Task: estimate the r²SCAN result for the (0 1 0) Gd₂Si₂O₇ surface [#62] (Gd termination above 2 O).
Answer: theoretical gap at face 3.18 eV

Task: estimate the r²SCAN result for a random alloy of MnCoSi0.25Ge0.75 [Pnma].
Answer: mean nearest neighbour distances (Mn–Si) 2.58 Å, mean nearest neighbour distances (Mn–Ge) 2.61 Å, mean nearest neighbour distances (Co–Si) 2.25 Å and mean nearest neighbour distances (Co–Ge) 2.32 Å

Q: What does r²SCAN give for a neutral vacant Ru site (Va_Ru) in RuSb [#62] (ruthenium-rich environment)?
A: The defect formation energy is -0.18 eV.

Task: estimate the HSE06 result for the H interstitial (Hᵢ) in IrRhTi₂As₂ [#6].
Answer: transition level above valence band (+1/-1) 1.06 eV and transition level below conduction band (+1/-1) 0.66 eV

Q: What does r2SCAN with HSE06 band edges give for Ba on the Y site (Ba_Y) in Ba₂YC₂O₆F₃ [#60] (remark: further charges may be stable)?
A: The transition level above valence band (0/-1) is 1.75 eV and the transition level below conduction band (0/-1) is 5.62 eV.

Task: estimate the r2SCAN+rVV10 result for a neutral vacant As site (Va_As) in Al₄SbAs₃ [#215] (arsenic-rich environment).
Answer: unrelaxed formation energy 4.67 eV and change of net moment 0.9 μB

Q: What does r²SCAN give for the (0001) Sc₁₀Ge₆C surface [#162] (half a plane of Sc termination above 3 Ge)?
A: The outer atoms move out from slab middle (Sc) is -0.14 Å.

Q: What does r2SCAN+U give for the (0 0 1) VO₂ surface [#130] (VO₂ termination above VO₂)?
A: The surface energy is 1.06 J/m2.

Q: What does r2SCAN+rVV10 give for Li₂SeI₆ [#148]?
A: The volume is 32.9 Å³/atom.

Task: estimate the r²SCAN result for the (0 1 0) Pb₄NaCs₃ surface [#63] (Cs termination above 2 Pb).
Answer: surface energy 0.19 J/m2

Q: What does HSE06 give for C incorporated on the O sublattice (C_O) in TiBaO₃ [#20] (multiplicity 8, Wyckoff letter c, fractional position 0.0, 0.16, 0.92)?
A: The transition level above valence band (+4/+2) is 2.47 eV, the transition level below conduction band (+4/+2) is 1.13 eV, the transition level above valence band (+2/+1) is 2.57 eV and the transition level below conduction band (+2/+1) is 1.03 eV.

Task: estimate the r2SCAN+rVV10 result for a random alloy of InGaAs (In content 48.9%) [#216].
Answer: energy of formation -0.38 eV/atom

Q: What does r²SCAN give for the (1 1 2) Pd₆CrSc surface [#123] (Pd6CrSc termination above Pd6CrSc)?
A: The outer atoms move out from slab middle (Pd) is -0.02 Å, the outer atoms move out from slab middle (Sc) is -0.09 Å and the outer atoms move out from slab middle (Cr) is -0.09 Å.

Task: estimate the r²SCAN result for the (10-10) PtGdP surface [#187] (Pt termination above Gd).
Answer: work function 4.38 eV

Q: What does r2SCAN+rVV10 with HSE06 band edges give for V on Ge's site in Ge2SeS [Pmc21] (site 2b at 0.5 0.36 0.25) (remark: further charges may be stable)?
A: The unpaired electrons (charge +1) is 2, the unpaired electrons (charge 0) is 3 and the unpaired electrons (charge -2) is 3.

Task: estimate the r²SCAN result for the (1 1 1) AlBa₂SbO₆ surface [#225] (half a plane of Al termination above BaO₃, from the bulk band edges).
Answer: ionization energy 4.49 eV

Task: estimate the r²SCAN result for the (0 1 1) Ti₅CN₄ surface [#71] (half a plane of Ti termination above N, Ti, N, Ti and C).
Answer: tensile surface stress averaged over directions 0.8 N/m

Task: estimate the r2SCAN+U result for rutile-type CoF₂.
Answer: volume 11.7 Å³/atom
Measurements on CoF2 (P42/mnm) find a volume of 11.69 Å³/atom (diffraction).

Q: What does r2SCAN+rVV10 with HSE06 band edges give for Ge vacancy in alpha-GeTe [R3m] (in the growth that favours it most)?
A: The formation energy with Fermi level at valence band top (charge 0) is 0.03 eV, the formation energy with Fermi level at valence band top (charge -1) is 0.03 eV and the formation energy with Fermi level at valence band top (charge -2) is 0.03 eV.

Q: What does r2SCAN with HSE06 band edges give for a Ti self-interstitial (Tiᵢ) in TiGe₂O₆ [#15] (remark: further charges may be stable)?
A: The transition level above valence band (+4/+3) is 2.10 eV, the transition level below conduction band (+4/+3) is 3.03 eV, the transition level above valence band (+3/+2) is 3.72 eV and the transition level below conduction band (+3/+2) is 1.40 eV.

Q: What does HSE06 give for Si incorporated on the As sublattice (Si_As) in Cd₃As₂O₈ [#14] (at (0.08, 0.64, 0.89) on a 4e lattice site) (remark: further charges may be stable)?
A: The transition level above valence band (0/-1) is 1.17 eV and the transition level below conduction band (0/-1) is 2.33 eV.

Task: estimate the r2SCAN+rVV10 result for NbFe₂S₃ [#11].
Answer: exfoliation energy 20.4 meV/Å², exfoliation energy 62 meV/atom, exfoliation energy from a better stacking 21.1 meV/Å², layer states at Fermi level 0.19 per eV per atom and layer band overlap 0.16 eV

Q: What does r²SCAN give for the (100) surface of YNiBC [P4/nmm] (ending in YNiBC over YNiBC)?
A: The tensile surface stress averaged over directions is 0.2 N/m.

Q: What does r²SCAN give for a random alloy of SrON [I4/mmm]?
A: The energy of formation is -1.24 eV/atom.